Calculated properties

When O1-nickel(IV) oxide (uniaxially strained by -1.5% along [0001]) is calculated with HSE06+D3, the calculated smallest direct gap is 2.793 eV.
We ran HSE06@PBE on monoclinic Ga6PAs5 (space group No. 8) and found that its calculated smallest direct gap is 1.448 eV.
When cubic antiperovskite Ca3GeO (space group Pm-3m) (+2% biaxial strain in the (001) plane) is calculated with HSE06 hybrid DFT, the calculated smallest direct gap is 0.385 eV. In experiments on unstrained Ca3GeO (Imma), the band gap is 0.8 eV (powder, diffuse reflectance).
We ran evGW0@r2SCAN on monoclinic Ag4C4N4Te3S (space group No. 6) and found that its calculated smallest direct gap is 3.109 eV and its median energy of optical transitions is 6.938 eV.